Computed values

PBE run on cubic Laves phase EuPt2 finished: magnetic moment = 2.30 μ_B/atom [lab value: net moment = 2.33 μB/atom (by magnetisation measurements, on a single crystal)]
r2SCAN run on K3NiSiO5 (Cmc21) (remark: the magnetic order is undecided) finished: magnetic moment = 0.10 μ_B/atom
r2SCAN+rVV10 run on K2SnBr6 (P4/mnc) finished: magnetic moment = 0.00 μ_B/atom
r2SCAN run on B4 Ca2 Co1 Ru3 (P-4m2, tetragonal) finished: magnetic moment = 0.00 μ_B/atom